Calculated properties

[HSE12s] Mo2PtPd3 (Pmm2): density of states within about 0.2 eV of the Fermi level = 0.510 states/eV per atom
[MACE-MPA-0 (machine-learned potential)] PtAu (R-3m) (remark: without LO-TO splitting): highest zone-center phonon frequency = 151 cm-1
[MACE-MPA-0 (machine-learned potential)] CoAlSi (P21/m), at 6 GPa: lowest optical phonon at the zone centre (negative if imaginary) = 174.1 cm⁻¹
[r²SCAN] Ta2Pd (P4/nmm): formation energy = -0.27 eV/atom
[HISS+SOC] AgCu2VSe4 (P-42m): elastic constant C13 = 12.61 GPa, elastic constant C33 = 49.67 GPa, elastic constant C44 = 9.95 GPa, Poisson's ratio (Hill average) = 0.271, longitudinal speed of sound in a polycrystal = 3.071 km/s, transverse speed of sound in a polycrystal = 1.721 km/s
[LDA] GaAs (P63/mmc) (remark: doubtful: it includes the strain energy of another functional's geometry): formation energy = -0.01 eV/atom; vs lab value: GaAs (F-43m): formation enthalpy -71 kJ/mol (298 K)
[LDA] SrCaI3Br (C2/m): hole mass (harmonic mean over directions) = 0.641 m_e
[PBEsol] TlScF6 (R-3) (remark: doubtful: two programs disagree under PBEsol): lowest optical phonon at the zone centre (negative if imaginary) = 79.23 cm⁻¹
[r²SCAN] YSH (P63/mmc), on the lattice of CeSH: lowest optical phonon at the zone centre (negative if imaginary) = 94.98 cm⁻¹
[LDA] BaGaSi (P-6m2): density of states within about 0.4 eV of the Fermi level = 0.497 states/eV per atom
[vdW-DF3-opt1] MgHf3N4 (Pm-3m): volume = 11.2 Å³/atom
[PET-OMAD-S (machine-learned potential)] InNbO4 (indium niobate) (Cmcm): volume = 14.8 Å³/atom; vs lab value: InNbO4 (P2/c): volume 11.96 Å³/atom (diffraction)
[AFQMC] B2 magnesium oxide: bulk modulus = 166 GPa; vs lab value: MgO (Fm-3m): bulk modulus 167 GPa (300 K)
[PBEsol] Pd5SnGe (P4/mmm): elastic constant C33 = 254.1 GPa, elastic constant C44 = 76.99 GPa, Poisson's ratio (Hill average) = 0.329, longitudinal speed of sound in a polycrystal = 4.946 km/s, transverse speed of sound in a polycrystal = 2.499 km/s, elastic Debye temperature = 332.5 K
[HSE12s+SOC] Nb2N (P63/mmc), on the lattice of Mo2N: calculated band gap = 0.00 eV; vs lab value: unstrained Nb2N (phase not stated): band gap 0 eV (a metal, no gap)
[SCAN] ZrNiCuAl (P-3m1) (remark: doubtful: it includes the strain energy of another functional's geometry): formation energy = -0.61 eV/atom
[PBEsol] Li2SnSSe2 (Imm2) (remark: doubtful): mean electron effective mass = 0.27 m_e
[AM05+SOC] ordered Mo0.5W0.5Rh3 (P-6m2) (remark: doubtful: it includes the strain energy of another functional's geometry): formation energy = -0.27 eV/atom
[LDA] AgScSe2 (R-3m) (remark: without LO-TO splitting): highest zone-center phonon frequency = 242 cm-1
[M05] antifluorite dicalcium silicide, +3% [001] uniaxial strain: calculated band gap = 1.63 eV; vs lab value: unstrained Ca2Si (Pnma): band gap 0.9 eV (298 K)
[HSE06] ScCo2BSi (Fmm2): density of states within about 0.4 eV of the Fermi level = 0.255 states/eV per atom
[PET-MAD-S 1.6 (machine-learned potential)] MgHg4Se2Te3 (I-4m2): bulk modulus = 41 GPa
[HSE06] TaW2B6 (R-3m): density of states within about 0.2 eV of the Fermi level = 0.243 states/eV per atom
[r²SCAN] Mg5TiSn2 (C222): density of states within about 0.2 eV of the Fermi level = 0.477 states/eV per atom, spin polarisation near the Fermi level = 1.82 %, largest spin moment on one atom = 1.434 μB